Simulation summary

[r²SCAN] Cs4CaHg3F12 (space group Im-3m, cubic): V/N = 19.1 Å³/atom
[r²SCAN] NaUVO6 (space group P21/c): V/N = 14.4 Å³/atom
[r²SCAN] VPdAu (space group C2/c): V/N = 15.6 Å³/atom
[r²SCAN] ScTaRh2 (space group P4/mmm, tetragonal): V/N = 16.1 Å³/atom
[r²SCAN+U+rVV10] FePoBr6 (space group P-1, triclinic): V/N = 32.0 Å³/atom
[r²SCAN+U] NiCr7O12 (space group R3c): V/N = 9.7 Å³/atom
[r²SCAN+rVV10] CaSb3 (space group P-1, triclinic): V/N = 29.8 Å³/atom
[r²SCAN] KGa(SO4)2 (space group C2/m, monoclinic): V/N = 13.3 Å³/atom
[r²SCAN] PdAlF6 (space group P-1, triclinic): V/N = 11.5 Å³/atom
[r²SCAN+rVV10] SOCl2 (space group P2_1/c, monoclinic): V/N = 22.9 Å³/atom
[r²SCAN] Ti3V3Pt2 (space group R32, rhombohedral): V/N = 14.8 Å³/atom
[r²SCAN+rVV10] vacancy-ordered double perovskite Rb2TiBr6: V/N = 31.2 Å³/atom
[r²SCAN] TiFeCo2 (space group P4/mmm, tetragonal): V/N = 12.4 Å³/atom
[r²SCAN] MnPd14Ag (space group P4/mmm, tetragonal): V/N = 15.1 Å³/atom
[r²SCAN] La2Zn7Sn (space group P-4m2, tetragonal): V/N = 20.1 Å³/atom
[r²SCAN] SrRuO3 (space group Cmmm, orthorhombic): V/N = 12.0 Å³/atom; vs experiment: SrRuO3 (Pnma): volume 12.08 Å³/atom (diffraction)
[r²SCAN+U] CoMoO3(SeO3)·H2O (space group P-1): V/N = 11.3 Å³/atom; vs experiment: volume 11.26 Å³/atom (293 K, diffraction)
[r²SCAN+rVV10] La2SbAs (space group R-3m, rhombohedral): V/N = 32.0 Å³/atom
[r²SCAN] La2Zn3Sn3 (space group Pmmm, orthorhombic): V/N = 24.6 Å³/atom
[r²SCAN+rVV10] La4ScSb5 (space group I4/mmm, tetragonal): V/N = 33.1 Å³/atom
[r²SCAN+rVV10] C4H6N2OS (space group P212121): V/N = 9.9 Å³/atom; vs experiment: volume 10.69 Å³/atom (293 K, diffraction)
[r²SCAN+rVV10] KGdZnSe3 (space group Cmcm, orthorhombic): V/N = 27.1 Å³/atom
[r²SCAN] Ca2ZnCrN4 (space group Pmn2_1, orthorhombic): V/N = 13.2 Å³/atom
[r²SCAN] NbNi6Zn (space group P4/mmm, tetragonal): V/N = 11.5 Å³/atom
[r²SCAN] Zr4Ru3Ir (space group Pmmm): V/N = 17.4 Å³/atom
[r²SCAN+U] PuTa2O7 (space group C2/m): V/N = 12.1 Å³/atom
[r²SCAN] La2NiPt3Zn4 (space group P-4m2): V/N = 18.7 Å³/atom
[r²SCAN] Fe2RhPd (space group P4/mmm, tetragonal): V/N = 13.6 Å³/atom
[r²SCAN] Rb2Cu2ScS4 (space group C2/m, monoclinic): V/N = 22.0 Å³/atom
[r²SCAN] LuNpO4 (space group R-3m): V/N = 12.4 Å³/atom
[r²SCAN+U] ZnCoF5 (space group P-1, triclinic): V/N = 12.2 Å³/atom
[r²SCAN] BaMgAlGe2 (space group I-4m2, tetragonal): V/N = 24.0 Å³/atom